- Fe4 Hf1 V1 (F-43m): a learned potential, which relaxed it where DFT didn't V (MLIP-relaxed) 13.32 A^3/atom, formation energy E_f from a purely MLIP-based relaxation -0.114 eV atom⁻¹, energy above hull after MLIP-only relaxation 64 meV atom⁻¹
- F6 Hg1 Mg2 (C2/m): HSE calculated direct gap Eg^dir 4.68 eV, crystal density 4.99 g/cm^3, energy relative to the most stable decomposition products 18 meV atom⁻¹
- LiZn2BO4 (Pc): PET-OMAD isochoric thermal pressure coefficient γV (ML potential, 300 K) 2.79 MPa/K
- As1 Cr1 Na2 (Cmcm): r²SCAN largest atomic magnetic moment 3.63 Bohr magnetons, saturation magnetization 0.00 T, FM stabilisation energy against the most favourable competing order -231 meV per magnetic atom
- SrMnO3 (R-3m): r2SCAN+U (remark: the magnetic order is undecided) largest atomic magnetic moment 2.59 Bohr magnetons, saturation magnetization 0.00 T, FM stabilisation energy against the most favourable competing order -1.6 meV per magnetic atom [experiment: SrMnO3 (Pm-3m): ordered moment = 2.6 μB (for Mn, 77 K, neutron diffraction)]
- F6 Sr1 V2 (P-31m): r²SCAN largest atomic magnetic moment 2.25 Bohr magnetons, saturation magnetization 0.00 T, FM stabilisation energy against the most favourable competing order -39 meV per magnetic atom
- Al1 Cs2 F6 Li1 (Fm-3m): PBE0 calculated direct gap Eg^dir 10.06 eV, crystal density 4.43 g/cm^3, energy relative to the most stable decomposition products 90 meV atom⁻¹
- Mn2 Sb1 Te1 Tl1 (P4mm): a test of r2SCAN's magnetic order (no splitting calculated) HSE06-calculated average altermagnetic (AM) splitting of opposite-spin bands 0.000 eV